First-principles data

According to RPA@r²SCAN, MgCoGa (P4/nmm) (remark: doubtful: it includes the strain energy of another functional's geometry) has an E_f of -0.15 eV/atom.
According to r2SCAN, PbTe (P63/mmc) (started as wurtzite) has a volume of 43.1 Å3/atom. Experimentally, PbTe (Fm-3m) has a volume of 33.60 Å³/atom (diffraction).
According to LDA, GaAlPAs (Pmm2) ((100)-plane biaxial strain: +2.25%) has a frequency of the lowest Γ-point optical mode (negative values denote imaginary frequencies) of 98.72 cm^-1.
At the PET-MAD-S 1.6 (machine-learned potential) level, Ga₅N₃PAs (Imm2) shows a frequency of the lowest Γ-point optical mode (negative values denote imaginary frequencies) of 68.22 cm^-1.